| crystal | symmetry | theory | remark | highest zone-center phonon frequency [cm-1] | experiment |
|---|---|---|---|---|---|
| brannerite-type V2CuO6 | C2/m | DFT (r2SCAN) | without LO-TO splitting | 937 | - |
| Bi2SrTe4 | R-3m | r2SCAN+rVV10 | without LO-TO splitting | 148 | - |
| Ba4NaB3N6 | Im-3m | DFT (r2SCAN) | without LO-TO splitting | 1655 | - |
| BaBePO4F | Cc | DFT (r2SCAN) | without LO-TO splitting | 1116 | - |
| Ho2S3 | Pnma | DFT (r2SCAN) | without LO-TO splitting | 348 | - |
| NbTiN2 | P4/mmm | DFT (r2SCAN) | has imaginary modes; without LO-TO splitting | 532 | - |
| Nb3SiC | Cmcm | DFT (r2SCAN) | without LO-TO splitting | 684 | - |
| InLa3Se6 | Cmc2_1 | r2SCAN+rVV10 | without LO-TO splitting | 225 | - |
| ZnSr2O3 | Immm | DFT (r2SCAN) | has imaginary modes; without LO-TO splitting | 532 | - |
| In2Mg2S5 | P-3m1 | r2SCAN+rVV10 | without LO-TO splitting | 416 | - |
| NbMoO4 | Cmmm | r2SCAN+U | has imaginary modes; without LO-TO splitting | 772 | - |
| FeNa3F6 | P2_1/c | r2SCAN+U | without LO-TO splitting | 524 | - |
| TlBr | Cmcm | r2SCAN+rVV10 | without LO-TO splitting | 83 | - |
| inverse spinel Co2CuO4 | Imma | r2SCAN+U | without LO-TO splitting | 665 | Co2CuO4 (alloy, Fd-3m): highest zone-centre phonon 681 cm⁻¹ (Raman at room temperature) |
| perovskite YTiO3 | Pnma | r2SCAN+U | without LO-TO splitting | 643 | highest zone-centre phonon 650 cm⁻¹ (single crystal, 80 K, polarized Raman scattering) |
| Bi6VO12 | R-3 | DFT (r2SCAN) | has imaginary modes; without LO-TO splitting | 695 | - |